Al$_2$InN$_3$ in P-3m1, no. 164
functional: r²SCAN
VRH shear modulus G: 160.8 GPa
E$_{Hill}$: 394.2 GPa
elastic modulus C$_{11}$: 484.5 GPa
elastic modulus C$_{12}$: 141.3 GPa
elastic modulus C$_{13}$: 83.60 GPa

In$_3$GaAsSb$_3$ in Pmm2, no. 25
functional: GGA-PBEsol
VRH shear modulus G: 23.49 GPa
E$_{Hill}$: 60.49 GPa

Fe$_2$PtPd$_2$Ni$_3$ in Pmm2, no. 25
functional: EAM (force field)
VRH shear modulus G: 52.60 GPa
E$_{Hill}$: 142.6 GPa
Poisson's ratio from the Hill-averaged bulk and shear moduli: 0.356
longitudinal sound velocity v$_l$ (polycrystalline): 4.507 km/s
polycrystalline shear wave velocity: 2.133 km/s
θ$_D$ from the mean sound velocity: 308.0 K

LaWSb3 in Pbcm
functional: SevenNet-l3i5 (machine-learned potential)
VRH shear modulus G: 25.64 GPa
E$_{Hill}$: 68.24 GPa

quartz-type GeO$_2$
functional: rigid-ion Morse (force field)
VRH shear modulus G: 21.42 GPa
E$_{Hill}$: 37.32 GPa
elastic modulus C$_{11}$: 49.61 GPa
elastic modulus C$_{12}$: -11.03 GPa
elastic modulus C$_{13}$: -6.17 GPa
elastic modulus C$_{33}$: 36.95 GPa
experiment: C11 = 64 GPa (single crystal, Brillouin scattering), C12 = 22 GPa (single crystal, Brillouin scattering), C13 = 32 GPa (single crystal, Brillouin scattering), C33 = 118.8 GPa (single crystal, Brillouin scattering); GeO2 (amorphous, vitreous): Young's modulus = 43.3 GPa (298 K); GeO2 (tetragonal, P42/mnm): shear modulus = 150 GPa (isotropic average)

NiTiF$_6$ in Fm-3m, no. 225, on the lattice of NiZrF6
functional: PBE+U
VRH shear modulus G: 26.91 GPa
E$_{Hill}$: 67.58 GPa
elastic modulus C$_{11}$: 99.42 GPa
elastic modulus C$_{12}$: 19.40 GPa
elastic modulus C$_{44}$: 20.53 GPa
maximum spin magnetic moment on a single atom: 1.848 μB

ordered NiGe$_{0.25}$Si$_{0.75}$ in Pm, no. 6
functional: MACE-MPA-0 (machine-learned potential)
VRH shear modulus G: 70.30 GPa
E$_{Hill}$: 183.5 GPa

CuAu-I-type GaAs$_{0.5}$Sb$_{0.5}$
functional: r2SCAN+D3(BJ)
VRH shear modulus G: 40.08 GPa
E$_{Hill}$: 99.54 GPa
elastic modulus C$_{11}$: 121.1 GPa
elastic modulus C$_{12}$: 23.17 GPa
elastic modulus C$_{13}$: 44.53 GPa

Ti3Pt2CuAl6 in Imm2
functional: EAM (force field)
VRH shear modulus G: 37.76 GPa
E$_{Hill}$: 102.6 GPa
Poisson's ratio from the Hill-averaged bulk and shear moduli: 0.358
longitudinal sound velocity v$_l$ (polycrystalline): 5.074 km/s
polycrystalline shear wave velocity: 2.386 km/s
θ$_D$ from the mean sound velocity: 318.4 K

ScZrC$_2$ in R-3m, no. 166
functional: SevenNet-0 (machine-learned potential)
VRH shear modulus G: 119.1 GPa
E$_{Hill}$: 299.4 GPa
elastic modulus C$_{11}$: 364.7 GPa
elastic modulus C$_{12}$: 125.8 GPa
elastic modulus C$_{13}$: 133.4 GPa
elastic modulus C$_{33}$: 333.8 GPa

ordered Sc$_2$Se$_{1.5}$Te$_{1.5}$ in P2/m, no. 10
functional: PET-OMAD-S+D3(BJ) (machine-learned potential)
VRH shear modulus G: 27.81 GPa
E$_{Hill}$: 68.64 GPa

ordered InTe$_{0.5}$Se$_{0.5}$ in R3m, no. 160
functional: DFT-LDA
remark: doubtful
VRH shear modulus G: 16.65 GPa
E$_{Hill}$: 42.45 GPa
elastic modulus C$_{11}$: 65.30 GPa
elastic modulus C$_{12}$: 22.39 GPa
elastic modulus C$_{13}$: 17.98 GPa
elastic modulus C$_{33}$: 42.63 GPa